Calculated properties

r²SCAN+D3(BJ) predicts that TiMo3S4Te4 (space group P3m1, #156) (uniaxial [11-20] strain of +0.5%) has a V/N of 21.8 A^3/atom. HSE06 hybrid DFT gives CoPt8 (space group I4/mmm, #139) (remark: doubtful) a V/N of 14.9 A^3/atom. DFT (PBEsol) predicts that AgInI4 (space group I-4, #82) (under 3 GPa pressure) has a V/N of 33.4 A^3/atom. PET-OMat-S (machine-learned potential) predicts that TiMoSi2C4 (space group P3m1, #156) (under 16 GPa pressure) has a V/N of 11.0 A^3/atom. rev-vdW-DF2 gives SnHfSiGeO7 (space group P1, #1) (uniaxial [001] strain of -1.2%) a V/N of 13.3 A^3/atom. r²SCAN+rVV10 predicts that SnCd3Se2Te2 (space group R3m, #160) has a V/N of 26.0 A^3/atom. DFT-LDA predicts that Fe3Ti2Si (space group P-3m1, #164) has a V/N of 11.3 A^3/atom. HSE06 hybrid DFT gives Cr3C (space group Immm, #71) a V/N of 9.9 A^3/atom. PET-OMAD-S (machine-learned potential) gives Cs2Na2Mg4SbAs3 (space group I4mm, #107) a V/N of 29.9 A^3/atom. DFT (PBEsol) gives Ti4NiZn (space group P4/mmm, #123) a V/N of 14.9 A^3/atom. vdW-DF2 predicts that CsRb5Cl2Br4 (space group C2/m, #12) has a V/N of 42.0 A^3/atom. LAK predicts that Ta3MoW4 (space group P4/mmm, #123) has a V/N of 17.1 A^3/atom. HSE06 hybrid DFT gives Na2CaHfTe4 (space group P2/m, #10) a V/N of 30.6 A^3/atom. r2SCAN meta-GGA predicts that Mg3Hf4Zr2 (space group P-1, #2) (under 1 GPa pressure) has a V/N of 22.6 A^3/atom. DFT-LDA gives KSnFI2 (space group P21/m) (+3% biaxial strain in the (001) plane) a V/N of 30.1 A^3/atom. MACE-MPA-0 (machine-learned potential) gives AcHgO6I (space group P312, #149) (+1.5% biaxial strain parallel to (0001)) a V/N of 16.3 A^3/atom. r2SCAN meta-GGA predicts that NaClF (space group I4/mmm, #139) has a V/N of 17.1 A^3/atom. MACE-MPA-0 (machine-learned potential) predicts that Tl3InP2Bi2 (space group C2) has a V/N of 33.7 A^3/atom. DFT (PBEsol) predicts that Nb2MoO8 (space group P1) has a V/N of 13.9 A^3/atom. PBEsol+D3 predicts that zinc oxide (ZnO) has a V/N of 11.6 A^3/atom. In the lab, ZnO (P63mc) shows a volume of 11.90 Å³/atom (293 K, diffraction). HSE06 hybrid DFT gives LuCuO2 (space group R-3m, #166) a V/N of 14.7 A^3/atom. revPBE0 predicts that Cd2ZnSe3 (space group Cc, #9) has a V/N of 27.4 A^3/atom. SevenNet-l3i5 (machine-learned potential) gives tetragonal diplatinum silicide (remark: doubtful) a V/N of 15.8 A^3/atom. In the lab, it shows a volume of 15.49 Å³/atom (diffraction). DFT (PBEsol) predicts that MgBeGe2P4 (space group I-4) (-1.2% biaxial strain in the (001) plane) has a V/N of 19.3 A^3/atom. rMS-RPBEl gives Sc3Cu2Zn (space group P4/mmm, #123) (uniaxial [110] strain of +0.5%) a V/N of 17.9 A^3/atom. HSE06 hybrid DFT predicts that CdSiF6 (space group R-3, #148) has a V/N of 13.4 A^3/atom. DFT (PBEsol) predicts that HfTi2Ir9 (space group P-3m1, #164) has a V/N of 14.4 A^3/atom. r2SCAN meta-GGA gives InMoO4F (space group C2/m, #12) (under 1.5 GPa pressure) a V/N of 15.6 A^3/atom. DFT (PBEsol) predicts that CaZrRhAl (space group F-43m, #216) has a V/N of 17.8 A^3/atom. r²SCAN+rVV10 gives TiMo2Ru (space group Immm) a V/N of 15.0 A^3/atom. r2SCAN meta-GGA predicts that Nb2Pd3Pt3 (space group C222) has a V/N of 15.5 A^3/atom. r2SCAN meta-GGA gives TaNbP2 (space group Pmm2, #25) (-1.5% biaxial strain parallel to (010)) a V/N of 15.6 A^3/atom.